compound  symmetry  method  volume [Å³/atom]  expt.
tantalum selenide (TaSe2)  C2/m  optB86b-vdW  22  TaSe2 (P63/mmc): volume 21.67 Å³/atom (diffraction)
intermetallic Cs2YAuBi2  Ibam  r2SCAN  43  -
BaW6O12  R-3  r2SCAN  13  -
CoFeSbSnTa2  R3m  r²SCAN+rVV10  17  -
calcium tantalum oxide (CaTa2O4)  Pnnm  HSE06  12  -
lithium titanium oxide (Li2TiO3)  C2/c  r²SCAN+U  9  -
BIrO3  P63/m  HSE06  11  -
GeNa2S3  Aea2  r2SCAN  23  -
zirconium oxide (Zr12O23)  P1  r2SCAN  12  -
ReOs3B4  P-6m2  r2SCAN  10  -
hafnium titanium tin oxide (Hf9Ti2Sn5O32)  P2  r2SCAN  12  -
bismuth magnesium oxide (BiMgO3)  R3  r²SCANh  12  -
Ge4I4O3Rb8S13Sb4  P1  r²SCAN+rVV10  30  -
Zn4GaAl  P-3m1  r2SCAN  15  -
scandium sulfide (Sc2S)  P-3m1  r2SCAN  21  -
lanthanum silver indium sulfide (La3AgIn2S8)  I-42d  r2SCAN  25  -